Computed values

HSE06 gives ZrPd4Al3 in R-3m (remark: doubtful: it includes the strain energy of another functional's geometry) an energy of formation of -1.0 eV/atom.

optB86b-vdW gives the (110) face of Au1 Ba2 P1 in Fm-3m, no. 225 (16.5 Å film) (remark: doubtful: it includes the strain energy of another functional's geometry) a surface energy of 0.7 J/m2.

B1WC predicts that Sn at the In position in In1 Li1 O7 P2 in P2_1, no. 4 (1 in 4) has a computed widest gap near the Fermi level of 2.890 eV, a computed gap between filled and empty levels of 1.438 eV, a net spin moment of the cell of 1 μB and a largest spin moment on one atom of 0.442 μB.

HSE06 gives the (10-10) face of Mg1 Pb3 S2 Se2 in R-3m, no. 166 (3.6 Å film) an electron affinity of 4.0 eV.

HISS gives the (11-20) face of Cl6 Mg1 Rb1 Rh1 in P312, no. 149 (9.4 Å film) a computed band gap of 3.3 eV.

HSE06 predicts that Cs2NaFeCl6 double perovskite in Fm-3m, no. 225 has a volume of 29 Å³/atom. Experimentally, Cs2NaFeCl6 (Fm-3m) has a volume of 27.64 Å³/atom (300 K, diffraction).

r²SCAN gives Ta at the Ti position in C40 TiSi2 (11.1% Ta) a lattice constant a of 4.716 Å, a lattice constant c of 6.557 Å, a mean distance from the doped site to its 10 nearest neighbours of 2.686 Å and a change in volume per atom of 0.340 %.

PET-OMat-S (machine-learned potential) predicts that the (10-11) face of As1 Li1 Sn1 in R-3m, no. 166 (10.8 Å film) has a surface energy of 0.3 J/m2.

PBEsol predicts that Br1 Cl3 Cs2 I2 Ta1 in Fmm2, no. 42 has a shear modulus (Hill average) of 6.16 GPa, a Young's modulus (Hill average) of 15.54 GPa, a highest zone-centre vibration of the computed cell of 310.4 cm⁻¹, an energy of mixing from Cs2TaCl4I2 and Cs2TaBr4I2 in the I4/mmm structure of 1.215 meV/atom, a Poisson's ratio (Hill average) of 0.261 and a longitudinal speed of sound in a polycrystal of 2.009 km/s.

HSE06 predicts that P at the C position in C1 Hf1 N2 Nb2 in I4mm, no. 107 (1 in 5) has a density of states within about 0.4 eV of the Fermi level of 0.200 states/eV per atom.

PBEsol predicts that Al1 S1 Y3 in R-3m, no. 166 has a density of states within about 0.4 eV of the Fermi level of 0.560 states/eV per atom.

PBEsol predicts that As at the S position (site 2 of 3) in Mg1 S1 in P6_3mc, no. 186 (1 in 24) (remark: doubtful: the moment doesn't fit the electron count, so bands are partly filled on this k-mesh) has a net spin moment of the cell of 0.780 μB and a largest spin moment on one atom of 0.250 μB.

HSE06 predicts that Mn6CN2 in P-31m has a density of states within about 0.4 eV of the Fermi level of 0.363 states/eV per atom, a spin polarisation near the Fermi level of -28.71 % and a largest spin moment on one atom of 3.082 μB.

PBEsol gives Fe2 Pb3 V1 in Cmmm, no. 65 a net moment of 0.8 μB/atom.

SevenNet-0 (machine-learned potential) gives Tl at the In position (site 2 of 2) in Br3 In1 K1 in P-3, no. 147 (1 in 8) a substitution energy of 0.5 eV.

HSE12s predicts that a neutral Y antisite on the Sn site (12-fold site) in Sb1 Sn3 Y2 in I4_1/amd, no. 141 (24-atom cell) has a density of states within about 0.4 eV of the Fermi level of 0.387 states/eV per atom.

SevenNet-0 (machine-learned potential) gives Se substituting for O (next to 4 La) in La2Zr2O7 in Fd-3m (1 in 28) a substitution energy of 5.9 eV.

r²SCAN gives Sn at the Ti position in N6 Ti1 Zr5 in P-3m1, no. 164 (1 in 4) a density of states within about 0.4 eV of the Fermi level of 0.351 states/eV per atom.

HSE06 predicts that the (010) face of Cu1 Rh3 Zn2 in Cmmm, no. 65 (6.3 Å film) has a computed band gap of 0.0 eV.

HSE06 gives the (100) face of Bi4 Mg1 Sr2 Zn1 in I-4m2, no. 119 (9.1 Å film) (remark: doubtful: it includes the strain energy of another functional's geometry) a surface energy of 0.5 J/m2.

PET-OMat-S (machine-learned potential) predicts that C4 Cr4 Mo2 Nb1 Zr1 in I4mm, no. 107 has a volume of 12 Å³/atom.

HSE12 gives a (111) film of Fr2PtI6 (about 13 Å thick (on the ordered crystal's own axes), with Cs for the outermost Fr) a computed band gap of 1.8 eV.

HSE12s gives the (110) face of Au1 Hf1 Pd2 in P4/mmm, no. 123 (9.7 Å film) a work function of 4.5 eV.

GW (G₀W₀@r2SCAN) gives Zn at the Cd position (next to 1 S and 3 Se) in Cd5 Mg1 S2 Se4 in R3, no. 146 (1 in 10) a computed widest gap near the Fermi level of 2.242 eV and a computed gap between filled and empty levels of 2.242 eV.

PBEsol predicts that Na at the Li position in Li2 Nb1 Se4 V1 in P-6m2, no. 187 (1 in 8) has a substitution energy of 0.5 eV.

HSE12s predicts that a two-dimensional structure of Cl2 Ge1 Y2 in R-3m, no. 166 (2 layers) has a computed smallest direct gap of 1.004 eV.

r²SCAN gives Cd at the Ga position (site 1 of 3) in Au1 Ga4 Pd3 Sr2 in P-4m2, no. 115 (1 in 16) a substitution energy of 0.5 eV.

MACE-MPA-0 (machine-learned potential) predicts that Al1 Ca1 Ga1 Zn2 in Imm2, no. 44 has an energy of formation of -0.3 eV/atom.

PBEsol+D3 predicts that a two-dimensional structure of Ga1 In1 Se2 in C2/m, no. 12 (1 layer) has an ionization energy of 5.6 eV.

HSE06 predicts that the (001) face of perovskite NaFeF3 (8.1 Å film) has a mean distance to the nearest neighbour of 2.044 Å, a distance between the film's outermost nuclei of 7.401 Å and a shortest distance between two atoms of 1.899 Å.

MACE-MPA-0 (machine-learned potential) gives a neutral Co antisite on the Ir site in Al4 Co3 Ir1 in P4/mmm, no. 123 (32-atom cell, from the pure elements) a defect formation energy of 0.7 eV.

DD-RSH-CAM gives Cd2 Ge1 P4 Si1 in I-4, no. 82 a computed band gap of 2.0 eV.